DFT results

formula & space group & expt. & functional & V/N [Å³ per atom] \\
\hline
MgO & Fm-3m & volume 9.31 Å³/atom (296 K, diffraction) & LAK & 9.3 \\
tetragonal CaC$_{2}$ & #139 & CaC2 (P-1): volume 16.32 Å³/atom (diffraction) & LAK & 16.1 \\